{"compound": "NaLiTa2O6", "space_group": "R3", "system": "neutral Li vacancy, 40-atom cell, from the pure elements", "method": "DFT (PBE)", "ΔEf [eV]": 4.7}
{"compound": "ordered Zr0.5Ti0.5Si", "space_group": "Pmc21", "system": "(0 1 0) surface plane, 10.4 Å thin film", "method": "DFT (PBE)", "E_vac − EF [eV]": 3.8}
{"compound": "AlMn8NbZr2", "space_group": "P3m1", "method": "DFT (PBEsol)", "density of states within about 0.4 eV of the Fermi energy [states/eV per atom]": 1.233}
{"compound": "GeO4Zr", "space_group": "I41/a", "method": "DFT (PBE)", "cell volume per atom [Å^3/atom]": 11, "measured": "volume = 10.41 Å³/atom (diffraction)"}
{"compound": "PbS3Zr", "space_group": "Pnma", "system": "(0 1 0) surface plane, 3.7 Å thin film", "method": "HSE06@PBE", "calculated lowest direct band-gap energy E_dir [eV]": 3.307}
{"compound": "GeN4Si2", "space_group": "P21/m", "method": "MACE-MPA-0 (machine-learned potential)", "E_form [eV/atom]": -0.8}
{"compound": "CTaTi", "space_group": "Imma", "system": "(1 1 0) surface plane, 6.5 Å thin film", "method": "DFT (PBEsol)", "density of states within about 0.2 eV of the Fermi energy [states/eV per atom]": 0.643}
{"compound": "paraelectric SbSI", "space_group": "Pnma", "system": "neutral Sb-on-S antisite, 24-atom cell, from the pure elements", "method": "r²SCAN+D3(BJ)", "ΔEf [eV]": 1.8}
{"compound": "Co2MnP2W", "space_group": "Pmn21", "system": "(1 0 0) surface plane, 5.3 Å thin film", "method": "DFT (PBEsol)", "total magnetic moment per atom [μB/atom]": 0.5}
{"compound": "ordered Si0.5Ge1.5COS", "space_group": "P1", "method": "DFT-LDA", "remark": "doubtful: it includes the strain energy of another functional's geometry", "E_form [eV/atom]": -0.4}
{"compound": "InTe", "space_group": "C2/m", "system": "(0 1 0) surface plane, 8.9 Å thin film", "method": "DFT (PBEsol)", "ionization energy [eV]": 5.0}
{"compound": "sudburyite (PdSb)", "space_group": "P63/mmc", "method": "DFT (PBEsol)", "density of states within about 0.4 eV of the Fermi energy [states/eV per atom]": 0.467}